First-principles data

hexagonal Lu2In (P6_3/mmc), same cell size and shape as Y2In | DFT-PBEsol | lowest optical-branch frequency at the BZ center (negative for an imaginary mode): 43.86 1/cm
SrCuO2 (Cmcm) | optPBE-vdW | atomic volume: 14.8 Å³/atom
In2Al3As4P (R3m) | PET-OMAD-S (machine-learned potential) | polycrystalline shear modulus in the Voigt-Reuss-Hill approximation: 30.66 GPa | isotropic Young's modulus in the Voigt–Reuss–Hill (VRH) scheme: 79.29 GPa | C11: 109.8 GPa | C12: 43.67 GPa | C13: 35.98 GPa | C33: 124.2 GPa
tetragonal CaAg2Ge2 (I4/mmm), [110] axis strained uniaxially by +2% | DFT-HSE06 (remark: without LO-TO splitting) | top zone-centre optical mode: 262 1/cm
cubic Rb2Pt (Fm-3m) | DFT-HSE06 | atomic volume: 42.3 Å³/atom
trigonal Mg3Mn3Se4Te2 (P3m1), same cell size and shape as Mg3Zn3Se4Te2 | AM05 | magnetization M: 1.24 μB/atom
cubic ordered Mg0.25Zn0.75O (P-43m) | HISS (remark: without LO-TO splitting) | top zone-centre optical mode: 580 1/cm
NaGdSe2 (R-3m) | DFT-r2SCAN | lowest optical-branch frequency at the BZ center (negative for an imaginary mode): 108.1 1/cm
tetragonal Cs2RbTlCl4 (I4/mmm), [001] axis strained uniaxially by -1% | DFT-PBEsol | strain energy per atom: 0.533 meV per atom | stress along the uniaxial loading direction (positive for tension): -0.396 GPa
hexagonal AlB2 (aluminum diboride) (P6/mmm) | DFT-PBEsol (remark: without LO-TO splitting) | top zone-centre optical mode: 987 1/cm [experimental value: highest zone-centre phonon = 980 cm⁻¹ (hexagonal AlB2-type, Raman scattering)]
LiInS2 (R3m) | DFT-r2SCAN | calculated band gap: 1.12 eV [experimental value: LiInS2 (orthorhombic wurtzite-type (beta-NaFeO2 type), Pna21): band gap = 3.57 eV (single crystal, 300 K, optical absorption edge)]
tetragonal CaCdF4 (I4_1/amd), same cell size and shape as CaZnF4 | HSE06+BSE | EB of the lowest-lying direct exciton: 1.058 eV | BSE refractive index at 589 nm: 1.591
orthorhombic PtPdAgZn (Pmmm) | LDA+SOC | calculated band gap: 0.00 eV
cubic Cs3AgBr4 (Pm-3m) | DFT-PBEsol (remark: doubtful) | hole effective mass mh* harmonically averaged over directions: 1.264 m₀
monoclinic BaMnSO (P2_1/m), same cell size and shape as BaCoSO | DFT-r2SCAN | magnetization M: 0.00 μB/atom
rhombohedral GaSF (R3m) | HSE06+D3 | calculated minimum direct band gap: 4.595 eV